Simulation summary

GFN1-xTB (tight binding) run on 3R graphite (carbon), -1% uniaxial strain parallel to [11-20] (remark: without LO-TO splitting) finished: highest phonon wavenumber at q = 0 (without LO–TO splitting) = 1531 cm⁻¹ [measured: unstrained C (diamond, Fd-3m): highest zone-centre phonon = 1332 cm⁻¹ (single crystal, T2g, Raman)]
MACE-MPA-0 (machine-learned potential) run on Nb2Ta (C2/m), +0.5% uniaxial strain parallel to [100] (remark: without LO-TO splitting) finished: highest phonon wavenumber at q = 0 (without LO–TO splitting) = 180 cm⁻¹
PET-OMAD-S+D3(BJ) (machine-learned potential) run on B4 zinc monoxide, +1% uniaxial strain parallel to [1-100] (remark: without LO-TO splitting) finished: highest phonon wavenumber at q = 0 (without LO–TO splitting) = 536 cm⁻¹ [measured: ZnO (P63mc): highest zone-centre phonon = 552 cm⁻¹ (the silent B1 mode, at 10 K, by inelastic neutron scattering, on a single crystal)]
r²SCAN run on CoPdGe4 (R-3m), -2% biaxial strain in the (0001) plane (remark: without LO-TO splitting) finished: highest phonon wavenumber at q = 0 (without LO–TO splitting) = 242 cm⁻¹